DFT results

Within GGA-PBE, CsGeClI₂ (space group Pmmm) is found to have a direction-averaged hole mass mh (harmonic mean) of 0.407 m_0, a polycrystalline shear modulus in the Voigt-Reuss-Hill approximation of 9.17 GPa, a modulus of elasticity (Hill average) of 23.50 GPa, a Hill-averaged Poisson ratio of 0.281 and a longitudinal acoustic velocity (polycrystalline average) of 2.681 km s⁻¹. Pb₂BiTaO₆ (space group Amm2) (biaxially strained by +1.6% in the (001) plane) was studied in GGA-PBE, where its volume equals 17.9 A^3/atom. Mg6S2Se3Te (space group P3m1) was studied in PET-MAD-S 1.6 (machine-learned potential), where its ΔEf equals -1.45 eV atom⁻¹. Within PET-OMat-S (machine-learned potential), InSb (space group Immm) is found to have a volume of 28.2 A^3/atom. In the lab, InSb (F-43m) shows a volume of 33.98 Å³/atom (diffraction). AlSb (space group F-43m) was studied in SCAN, where its volume equals 29.4 A^3/atom. In the lab, it shows a volume of 28.86 Å³/atom (diffraction). Within GGA-PBE, Cs2LiOs2O6 (space group R-3) is found to have a ρ of 4.206 g/cm³, a mean nearest-neighbour (NN) spacing of 2.176 Å, a lattice parameter a of 5.366 Å, a cell parameter along the c axis of 35.59 Å and an average nearest-neighbor distance at the 11-coordinate Cs site of 3.775 Å. Ta₂NbN₃ (space group Pmm2) was studied in PET-OMat-S (machine-learned potential) (remark: without LO-TO splitting), where its highest Γ-point phonon frequency equals 662 cm-1. Within PBE+D3(BJ), Ca₂PbSnF₈ (space group P4mm) is found to have a ρ of 5.005 g/cm³, a mean nearest-neighbour (NN) spacing of 2.267 Å, a lattice parameter a of 4.350 Å, a cell parameter along the c axis of 9.784 Å and a mean first-shell distance ⟨R⟩ for the Ca site of 2.665 Å. Within PET-OMat-S (machine-learned potential), V₂HfCN₂ (space group I4/mmm) is found to have a stiffness matrix element C11 of 431.4 GPa, a stiffness matrix element C12 of 172.0 GPa, a stiffness matrix element C13 of 137.8 GPa, a stiffness matrix element C33 of 557.3 GPa and a stiffness matrix element C44 of -148.1 GPa. Cu₂FeSnSe₄ (space group I4̄2m) was studied in MS2, where its computed band gap Eg equals 0.00 eV. Measurements on Cu2FeSnSe4 (stannite, I-42m) find an optical gap of 1.05 eV (approximate, film grown at 350 C, UV-visible spectrophotometry). La₃Al (space group Pm3̄m) was studied in PET-OMat-S (machine-learned potential), where its K0 equals 36 GPa. GdAg3B (space group Pm-3m) was studied in GGA-PBEsol, where its ΔEf equals 0.09 eV atom⁻¹. Within MACE-MPA-0 (machine-learned potential), LaZn (space group Pm3̄m) is found to have a polycrystalline shear modulus in the Voigt-Reuss-Hill approximation of 21.91 GPa, a modulus of elasticity (Hill average) of 56.32 GPa, a stiffness matrix element C11 of 61.24 GPa, a stiffness matrix element C12 of 35.02 GPa, a stiffness matrix element C44 of 30.90 GPa and a Hill-averaged Poisson ratio of 0.285. Na₃Cl₂I (space group P6̄m2) was studied in GGA-PBE, where its average electron effective mass equals 0.38 m_0. Within GGA-PBEsol, Mg₂STe (space group P4/mmm) (under an applied pressure of 8 GPa) (remark: doubtful) is found to have a direction-averaged hole mass mh (harmonic mean) of 0.352 m_0. Within GGA-PBE, Ni₂HfMnO₆ (space group R3) (remark: not the ground state) is found to have a volume of 10.3 A^3/atom. Within GGA-PBE, clinopyroxene MgGeO₃ is found to have an average electron effective mass of 0.35 m_0. InGaAl₂S₆ (space group R3) was studied in MACE-MPA-0 (machine-learned potential), where its K0 equals 86 GPa. Within PBE0, Ge3Si (space group P-3m1) is found to have a computed band gap Eg of 1.47 eV. wurtzite GaAs (space group P63mc) (+2.4% biaxial strain in the (0001) plane, other dimensions held) was studied in LDA (remark: without LO-TO splitting), where its highest Γ-point phonon frequency equals 260 cm-1. In experiments on GaAs (P63mc), the highest zone-centre phonon is 267 cm⁻¹ (nanostructure, Raman scattering at room temperature). tetragonal Mn₂Sb (space group P4/nmm) (uniaxial strain ∥ [001]: -1.5%) was studied in GGA-PBE, where its electronic DOS in a window of about ±0.4 eV centered on the Fermi energy equals 0.879 states/eV per atom, its largest on-site spin moment equals 3.204 Bohr magnetons and its σ (uniaxial, tension positive) equals -1.131 GPa. In the lab, unstrained Mn2Sb (Cu2Sb type, P4/nmm) shows an ordered moment of 2.13 μB (for Mn, site M(I)). Within LDA, TaW₂N₃ (space group P6̄m2) (biaxially strained by +2% in the (0001) plane) is found to have a computed band gap Eg of 0.00 eV. SiSn (space group C2/c) was studied in LDA, where its volume equals 23.3 A^3/atom. Cu₂InGaO₄ (space group P2/m) (under uniaxial strain of -3% in the [100] direction, other dimensions fixed) was studied in PET-MAD-S 1.6 (machine-learned potential), where its wavenumber of the lowest-lying optical phonon at the Brillouin zone centre (negative if imaginary) equals 44.44 cm-1. Au₂AsPO₈ (space group C2) was studied in PBEsol+D3, where its computed band gap Eg equals 1.58 eV. Within SevenNet-0 (machine-learned potential), NaAgS (space group Pnma) (remark: without LO-TO splitting) is found to have a highest Γ-point phonon frequency of 253 cm-1. NbTaRuCo5 (space group Pmm2) (at 2.5 GPa) was studied in GGA-PBEsol, where its volume equals 11.9 A^3/atom. CoPt₂Ni₉ (space group Cmmm) was studied in PET-OMat-S (machine-learned potential), where its K0 equals 203 GPa. BaCoSO (space group Cmcm) (spins alternating (001) planes) was studied in GGA-PBE, where its magnetic moment equals 0.00 μB/atom. InGaAl2P4 (space group R3m) (+1.5% biaxial strain in the (10-10) plane, other dimensions held) was studied in GGA-PBEsol, where its mean nearest-neighbour (NN) spacing equals 2.405 Å, its minimum first-shell distance around Al equals 2.378 Å and its maximum first-shell Al–neighbour separation r_max equals 2.419 Å. Ru3Cu4Al3 (space group Pm) was studied in vdW-DF-cx, where its electronic DOS in a window of about ±0.2 eV centered on the Fermi energy equals 0.534 states/eV per atom. Within LDA, BaCdPF (space group P4/nmm) (biaxially strained by +3% in the (001) plane) is found to have a total energy per atom referenced to zero strain of 11.05 meV/atom and an average in-plane stress (σxx + σyy)/2 (tensile > 0) of 2.784 GPa.